First-principles data

## Sn₂Zn₂Sr (space group P2₁/m)
r²SCAN results
calculated electronic band gap: 0.00 eV

## Al₃Y₂Si₂ (space group C2/m), (100) surface plane, 9.9 Å film
HISS results
calculated electronic band gap: 0.00 eV

## VPd (space group Pnma), (100) surface, 13.8 Å film
HSE results
calculated electronic band gap: 0.00 eV

## In₃Pd₂Ca₃Ge (space group P6̄2m), (101̄0) surface plane, 13.1 Å film
HSE results
calculated electronic band gap: 0.00 eV

## GaSb (space group P4₂/mnm), (001) surface plane, 4.3 Å film
GGA-PBEsol results
calculated electronic band gap: 1.26 eV
observed: bulk GaSb (F-43m): band gap 0.8 eV (80 K, optical absorption edge)

## Al₃Pd₂Nb (space group P4/mmm)
HSE results
calculated electronic band gap: 0.00 eV

## GaIn₃AsSb₃ (space group Cm)
BLYP results
calculated electronic band gap: 0.00 eV

## CrPd2O6 (space group C2/m), sheet, 3 layers
r2SCAN+rVV10 results
calculated electronic band gap: 0.00 eV

## Ru₃Ta, slab cut parallel to the (0001) plane, about 9 Å thick, with Co for the outermost Ru
GGA-PBEsol results
calculated electronic band gap: 0.00 eV

## ZnBa (space group P6₃/mmc)
GGA-PBEsol results
calculated electronic band gap: 0.00 eV

## RuTa₄ (space group I4/m), (110) surface plane, 5.1 Å film
PBEsol+DMFT results
calculated electronic band gap: 0.00 eV

## Ca₆Sr (space group R3̄)
HSE results
calculated electronic band gap: 0.00 eV

## Sr₄PSbI₂ (space group P2/m)
DSH results
calculated electronic band gap: 2.14 eV

## Li2YLuPt2Ge2 (space group P-4m2)
HSE results
calculated electronic band gap: 1.00 eV

## Al₂InNP₂ (space group Imm2), (100) surface plane, 7.5 Å film
HSE results
calculated electronic band gap: 2.49 eV

## LaAu4 (space group I4/mmm)
HSE results
calculated electronic band gap: 0.00 eV

## UB₂O₆ (space group C2), 2D form, 2 layers
HSE06+D3(BJ) results
calculated electronic band gap: 4.86 eV

## Mn₃Cr₂V₄ (space group P3̄m1), (101̄0) surface plane, 13.9 Å film
HSEsol results
calculated electronic band gap: 0.00 eV

## Nb₂CaSrO₆ (space group I4̄2m), (100) surface plane, 11.2 Å film
GGA-PBEsol results
calculated electronic band gap: 0.00 eV

## Y₂SrTe₄ (space group Cmcm), (110) surface plane, 8.3 Å film
EV93 results
calculated electronic band gap: 1.87 eV

## SnHgCs₂Te₄ (space group I4̄2m), (100) surface plane, 4.5 Å film
r2SCAN+D3(BJ) results
calculated electronic band gap: 1.78 eV

## SrAgCuGe2 (space group F222)
HSE results
calculated electronic band gap: 0.00 eV

## SnFeMnTa (space group F4̄3m), (110) surface plane, 8.6 Å film
HSE results
calculated electronic band gap: 0.00 eV

## Rb (space group I4/mmm)
HSE results
calculated electronic band gap: 0.00 eV
observed: Rb (phase not stated): band gap 0 eV (a metal, no gap)